| formula | symmetry | system | functional | remark | result | lab value |
|---|---|---|---|---|---|---|
| (100)-oriented K2CuVSe4 surface | Fddd, #70 | film thickness 4.2 Å | PBEsol | - | magnetic moment 0.25 μB per atom | - |
| (010)-oriented Na2UO3 surface | C2/m, #12 | film thickness 5.1 Å | HISS | - | electron affinity 1.54 eV | - |
| Ti2PtNiGe2 | P-4m2, #115 | - | CAM-B3LYP | - | theoretical largest energy gap near the Fermi level 2.939 eV; theoretical gap between the highest occupied and lowest unoccupied levels 2.939 eV | - |
| In4NPAs2 | Pm, #6 | substitutional O on the P site, 1/4 substitution | r2SCAN+D4 | - | substitutional energy -1.79 eV | - |
| PuIn | P4/mmm, #123 | - | PBEsol | - | length of lattice vector a 3.106 angstrom; unit-cell parameter c 4.935 angstrom; mass density 12.52 g/cm^3; average distance from each atom to its closest neighbor 3.106 angstrom; shortest interatomic distance d_min 3.106 angstrom | - |
| CoPt | P4/nmm, #129 | - | MEAM (force field) | - | mean atomic volume 13.3 A^3/atom | CoPt (P4/mmm): volume 13.34 Å³/atom (diffraction) |
| Ga3NPSb | Imm2, #44 | - | LDA | - | mean atomic volume 18.8 A^3/atom | - |
| ZrTi5C6 | P4/mmm | neutral C vacancy (site 3 of 4), 48-atom cell | HSE06 | - | DOS near EF (about ±0.4 eV) 0.128 states/eV per atom | - |
| PdPtCo2Ge2 | P4mm | Ga substituting for Ge (next to 4 Co, 1 Pd and 4 Pt), 1 in 8 | r2SCAN | - | DOS near EF (about ±0.4 eV) 0.498 states/eV per atom; degree of spin polarisation around EF -60.95 %; net spin magnetic moment per cell 8.207 μB; highest spin magnetic moment among all atomic sites 1.430 μB | - |
| TaIr2 | I41/amd | (101) surface, 7.7 Å film | PET-OMat-S (machine-learned potential) | - | γ_surf 2.91 J m⁻² | - |
| Hf3ZrO | Pm-3m, #221 | substitutional N on the O site, 1/8 substitution | HSE06 | - | substitutional energy 1.48 eV | - |
| CaLa2P | R-3m | (11-20) surface, 4.0 Å film | HSE06 | - | DOS near EF (about ±0.2 eV) 0.988 states/eV per atom | - |
| (100)-oriented zircon-type TmVO4 surface | - | film thickness 3.5 Å | HSE06 | - | highest spin magnetic moment among all atomic sites 1.965 μB | - |
| (110)-oriented Sc5MnCu4 surface | P4/mmm, #123 | film thickness 6.7 Å | r2SCAN+rVV10 | - | work function 3.57 eV | - |
| chalcopyrite CdSnP2 | - | substitutional N on the P site, 1/16 substitution | HSE06 | - | length of lattice vector a 5.888 angstrom; unit-cell parameter c 11.41 angstrom; mean dopant–neighbour distance over the 4 closest atoms 2.241 angstrom; relative change in volume per atom -3.041 % | - |
| SnAsTe3 | P-1 | Bi substituting for Te (4-fold site), 1 in 18 | SOGGA | doubtful: the cells may differ in a second way, such as a distortion that only some of them made, so their differences needn't come from the stated change | DOS near EF (about ±0.4 eV) 0.323 states/eV per atom | - |
| (100)-oriented RuCo2Cu surface | I-4m2, #119 | film thickness 7.0 Å | HSE06 | - | theoretical band gap 0.00 eV | - |
| Al2Cu | - | (010)-oriented slab, slab thickness ca. 8 Å, Miller indices {110} in the underlying cubic lattice, Ru substitution at the outermost Cu positions | rev-vdW-DF2 | - | work function 4.38 eV | - |
| ZrAuGe2 | P4/nmm, #129 | - | TM | - | DOS near EF (about ±0.4 eV) 0.445 states/eV per atom | - |
| (010)-oriented BaAgBiSe3 surface | P2_1/m, #11 | film thickness 4.3 Å | r2SCAN | - | electron affinity 2.98 eV | - |
| FeCuSb2Te2 | Pmc21 | - | PBEsol | not the ground state | DOS near EF (about ±0.4 eV) 0.639 states/eV per atom; degree of spin polarisation around EF -57.64 %; isotropic shear modulus μ (Hill approximation) 15.68 GPa; Hill Young's modulus EH 42.42 GPa; frequency of the highest optical mode at Γ in the computed cell 237.1 1/cm; highest spin magnetic moment among all atomic sites 2.389 μB | - |
| Ba2ZnN2 | I4/mmm, #139 | neutral interstitial Li atom, relative to the pure elements, supercell of 25 atoms | r2SCAN | - | formation energy E_f 0.77 eV | - |
| (11-20)-oriented ZrNbW2N4 surface | P-6m2, #187 | film thickness 7.3 Å | r2SCAN+SOC | - | work function 4.00 eV | - |
| (010)-oriented PtNiGe2 surface | P2_1/m, #11 | film thickness 7.2 Å | r2SCAN | - | DOS near EF (about ±0.2 eV) 0.491 states/eV per atom | - |
| ZrTiCu | - | (110)-oriented slab, roughly 9 Å in thickness, outermost Cu sites occupied by Au | r2SCAN | - | DOS near EF (about ±0.2 eV) 0.739 states/eV per atom; degree of spin polarisation around EF 15.29 %; highest spin magnetic moment among all atomic sites 0.987 μB | - |
| (110)-oriented MgTaIrZn surface | F-43m, #216 | film thickness 17.7 Å | PBEsol | - | γ_surf 1.92 J m⁻² | - |
| W2Cr | Cmcm | (001) surface, 8.7 Å film | LDA | - | work function 5.09 eV | - |
| Pb6S2Se3Te | C2/m, #12 | - | PET-MAD-S 1.6 (machine-learned potential) | - | isotropic shear modulus μ (Hill approximation) 18.46 GPa; Hill Young's modulus EH 46.84 GPa; Poisson's ratio (Voigt–Reuss–Hill average) 0.269 | - |
| HgCoC4N4Se4 | I-4, #82 | - | LDA | - | highest spin magnetic moment among all atomic sites 2.469 μB | - |
| MgZn2O3 | P-3m1 | (10-10) surface, 10.4 Å film | r2SCAN+D3(BJ)-ATM | - | valence band maximum below the vacuum level 5.28 eV | - |
| MgPd2Ga | P4/mmm | neutral H interstitial, 32-atom cell | r2SCAN | - | DOS near EF (about ±0.4 eV) 0.325 states/eV per atom | - |
| BaAl2Sn2 | P4/nmm, #129 | - | HSE06 | doubtful | DOS near EF (about ±0.2 eV) 0.337 states/eV per atom | - |